Calculated properties

* V3BC in Cmcm: DFT (r2SCAN) bulk modulus K 270 GPa
* Bi2O3 in Cmc21: r2SCAN+rVV10 bulk modulus K 28 GPa [experiment: Bi2O3 (alpha, monoclinic, P21/c): bulk modulus = 85.4 GPa (powder, 300 K, high-pressure synchrotron XRD)]
* CeRu2Si2 in I4/mmm: DFT (PBE) bulk modulus K 141 GPa
* RbTlAu2Br6 in Cm, spin polarization neglected: r2SCAN+rVV10 bulk modulus K 19 GPa
* Na2AuAs in Cmcm: DFT (r2SCAN) bulk modulus K 34 GPa
* Cu2FeCrO4 in R-3m: r2SCAN+U bulk modulus K 169 GPa
* YNi2Be3 in P6/mmm: DFT (r2SCAN) bulk modulus K 128 GPa
* PrPt2B in P6222: DFT (PBE) bulk modulus K 140 GPa